* In2CdCu2Se5 in Cm: DFT-HSE06 calculated Eg^dir 0.60 eV, calculated SOC-corrected band gap 0.56 eV
* GaAl3O6 in Cm: DFT-HSE06 calculated Eg^dir 5.86 eV, calculated SOC-corrected band gap 5.69 eV [experimental value: GaAl3O6 (alloy, R-3c): band gap 7.88 eV (film, XPS energy-loss onset)]
* Sb2SiO5 in Cmc21: DFT-HSE06 calculated Eg^dir 4.37 eV
* KO2 in Immm: DFT-HSE06 calculated Eg^dir 2.30 eV
* Hg3(BF4)2S2 in I-4: HSE06+D3 calculated Eg^dir 1.62 eV, calculated SOC-corrected band gap 1.59 eV, D_calc 5.70 g/cm3, signed distance to the hull of all other phases (positive above) 107 meV atom⁻¹
* AlCs9Te2F8 in P-3m1: DFT-HSE06 calculated Eg^dir 2.15 eV, calculated SOC-corrected band gap 1.93 eV, D_calc 4.43 g/cm3, signed distance to the hull of all other phases (positive above) 52 meV atom⁻¹
* zinc blende GaP: DFT-HSE06 calculated Eg^dir 2.87 eV [experimental value: smallest direct gap 2.78 eV (zincblende, 300 K)]
* Rb8Zn4Ge4O15(O2) in P21: DFT-HSE06 calculated Eg^dir 4.44 eV, calculated SOC-corrected band gap 4.44 eV
* CsGaPo2 in I4/mcm: DFT-HSE06 calculated Eg^dir 1.80 eV, calculated SOC-corrected band gap 0.61 eV, D_calc 6.31 g/cm3, signed distance to the hull of all other phases (positive above) 37 meV atom⁻¹
* SnZn2SiP4 in I-4: DFT-HSE06 calculated Eg^dir 2.17 eV
* WMgO4 in P-43m: DFT-HSE06 calculated Eg^dir 6.38 eV, calculated SOC-corrected band gap 6.14 eV, D_calc 5.57 g/cm3, signed distance to the hull of all other phases (positive above) 118 meV atom⁻¹ [experimental value: WMgO4 (P2/c): band gap 4.95 eV (77 K, excitation threshold of thermally stimulated luminescence), density 6.89 g/cm³; WMgO4 (wolframite, P2/c): band gap 4.06 eV (direct, optical absorption)]
* TaCrPb2O6 in R-3: DFT-r2SCAN calculated Eg^dir 2.40 eV
* Ca6CoFeSe8O24 in I-4: r2SCAN+U calculated Eg^dir 2.98 eV, calculated SOC-corrected band gap 2.98 eV
* PdBaTe2 in Cmcm: DFT-HSE06 calculated Eg^dir 0.47 eV, calculated SOC-corrected band gap 0.29 eV
* AlGaO3 in Pna21: DFT-HSE06 calculated Eg^dir 5.51 eV, calculated SOC-corrected band gap 5.46 eV [experimental value: AlGaO3 (alloy, R-3c): band gap 6.45 eV (film, XPS energy-loss onset)]
* ZrGaLaSrO6 in P21: HSEsol calculated Eg^dir 6.31 eV, calculated SOC-corrected band gap 6.30 eV, D_calc 6.45 g/cm3, signed distance to the hull of all other phases (positive above) 20 meV atom⁻¹
* Zn24Se6S17 in Pm: r2SCANh calculated Eg^dir 2.86 eV, D_calc 4.50 g/cm3, signed distance to the hull of all other phases (positive above) 41 meV atom⁻¹
* InVTe2O8 in P21/c: DFT-HSE06 calculated Eg^dir 4.11 eV
* ZnMg2O3 in Cmcm: DFT-HSE06 calculated Eg^dir 5.27 eV
* ScMg2BiO6 in R3: DFT-HSE06 calculated Eg^dir 3.63 eV
* wurtzite-derived orthorhombic SnZnN2 in Pna21: DFT-HSE06 calculated Eg^dir 1.34 eV, calculated SOC-corrected band gap 1.34 eV
* CdLi2GeS4 in I-4: DFT-HSE06 calculated Eg^dir 3.78 eV [experimental value: CdLi2GeS4 (Pmn21): band gap 3.15 eV]
* Na4CuAgAs2 in C2/m: DFT-HSE06 calculated Eg^dir 1.32 eV, calculated SOC-corrected band gap 1.28 eV
* Sr3BSbN2 in Pnma: DFT-HSE06 calculated Eg^dir 2.23 eV, calculated SOC-corrected band gap 2.10 eV